Computed values

Formula & Space group & Method & Remark & Result & experimental value \\
\hline
tetragonal AgAuTe2 & P4/mmm & DFT (r2SCAN) & - & resistivity times mean free path along worst axis 9.35 ×10⁻¹⁶ Ω m² & - \\
La8PdZn2 & C2/m & DFT (r2SCAN) & - & electrons per atom (filled shells, Zn 3d) 9.9; band centre from the Fermi level (filled shells, Zn 3d) -7.07 eV & - \\
Sc2VRu3 & Cmmm & DFT (r2SCAN) & - & colour CIELAB (L*) 82; colour CIELAB (a*) 1; colour CIELAB (b*) 2; colour CIELAB (C*) 2 & - \\
tetragonal TiTaCuAu & P4mm & DFT (r2SCAN) & - & permittivity at 633 nm (ε1) 13; permittivity at 633 nm (ε2) 29 & - \\
La4Cu3In & Pmm2 & DFT (r2SCAN) & - & interband ε2 (3 eV) 9.0; interband ε2 (5 eV) 4.9 & - \\
Hf3ZrMn2 & P4/mmm & DFT (r2SCAN) & - & interband ε2 (3 eV) 12; interband ε2 (5 eV) 8.8 & - \\
Y6SnSb5 & C2/m & r2SCAN+rVV10 & - & electrons per atom (filled shells, Y 4d) 2.0; electrons per atom (filled shells, Sn 5s) 1.4; band centre from the Fermi level (filled shells, Sn 5s) -6.67 eV; electrons per atom (filled shells, Sn 5p) 3.2; band centre from the Fermi level (filled shells, Sn 5p) -1.00 eV; electrons per atom (filled shells, Sb 5s) 1.5 & - \\
monoclinic SrCoF6 & C2/m & r2SCAN+U shifted to the HSE06 gap & - & refractive index at 589 nm (at 37° from a) 1.73; refractive index at 589 nm (along b) 1.77; refractive index at 589 nm (at 51° from c) 1.81 & - \\
hexagonal La2Ni2GeSi & P-6m2 & DFT (r2SCAN) & - & field gradient Vzz (La) -11.2 ×10²¹ V/m²; field gradient's asymmetry (La) 0.00; quadrupole coupling size (La) 55.7 MHz; highest NQR line (La) 11.9 MHz; field gradient Vzz (Ge) 1.26 ×10²¹ V/m²; field gradient's asymmetry (Ge) 0.00 & - \\
HgMnSe2 & P3m1 & r2SCAN+rVV10 & - & sizes of spin moments (with spin-orbit coupling, Mn) 3.28 μB & - \\
cubic YSc3Fe & Pm-3m & DFT (r2SCAN) & - & net moment 0.05 μB per atom & - \\
orthorhombic Zr3GeSi & Cmmm & DFT (r2SCAN) & metallic, and in good metals electrons carry most of the heat & bulk over shear modulus 1.50; longitudinal sound speed 6.24 km/s; transverse sound speed 3.71 km/s; mean sound speed 4.11 km/s; Debye temperature 458 K; minimum lattice thermal conductivity 1.1 W/(m K) & - \\
hexagonal Ta4GaAlC2 & P-6m2 & DFT (r2SCAN) & - & calculated band gap 0.00 eV & - \\
orthorhombic BaPtSi2 & Cmcm & DFT (r2SCAN) & - & energy of formation -0.73 eV per atom & - \\
orthorhombic CrNi3Rh4 & Pmma & DFT (r2SCAN) & - & electrons per atom (filled shells, Cr 3d) 4.9; band centre from the Fermi level (filled shells, Cr 3d) -2.54 eV; electrons per atom (filled shells, Ni 3d) 8.7; band centre from the Fermi level (filled shells, Ni 3d) -2.22 eV; electrons per atom (filled shells, Rh 4d) 8.3; band centre from the Fermi level (filled shells, Rh 4d) -3.07 eV & - \\
hexagonal PaIrAl & P-62m & DFT (r2SCAN) & - & electrons per atom (filled shells, Pa 6d) 3.2; band centre from the Fermi level (filled shells, Pa 6d) -3.18 eV; electrons per atom (filled shells, Pa 5f) 1.6; band centre from the Fermi level (filled shells, Pa 5f) -1.59 eV; electrons per atom (filled shells, Ir 5d) 7.8; band centre from the Fermi level (filled shells, Ir 5d) -3.46 eV & - \\
orthorhombic Pt3V2Se8 & Pbam & DFT (r2SCAN) & - & energy of formation -0.61 eV per atom & - \\
hexagonal Ti4SiC2As & P-6m2 & DFT (r2SCAN) & - & bulk modulus 175 GPa & - \\
monoclinic C10H20O2 & P2_1 & r2SCAN+rVV10 shifted to the HSE06 gap & - & refractive index at long wavelengths 1.57; electronic permittivity 2.45; refractive index at 589 nm 1.58; birefringence at long wavelengths 0.011; birefringence at 589 nm 0.012; Abbe number 73 & - \\
Gd4ZrO4Se4 & C2/m & hybrid DFT (HSE06) & - & calculated least direct gap 1.86 eV & - \\
orthorhombic indium fluoride & Cmcm & DFT (r2SCAN) & - & volume 17.9 Å³ per atom & InF3 (R-3c): volume 15.19 Å³/atom (diffraction) \\
orthorhombic MgNi5Al6 & Cmmm & DFT (r2SCAN) & - & energy of formation -0.50 eV per atom & - \\
orthorhombic Sr5Mg2Sb5F & Cmcm & r2SCAN+rVV10 & - & mean Bader basin volume (Sr) 20.4 Å³; mean Bader basin volume (Mg) 8.0 Å³; mean Bader basin volume (Sb) 51.3 Å³; mean Bader basin volume (F) 16.9 Å³ & - \\
V8GaC4 & C2/m & DFT (r2SCAN) & - & reflectance (450 nm) 52 %; reflectance (550 nm) 53 %; reflectance (633 nm) 55 %; reflectance (650 nm) 56 % & - \\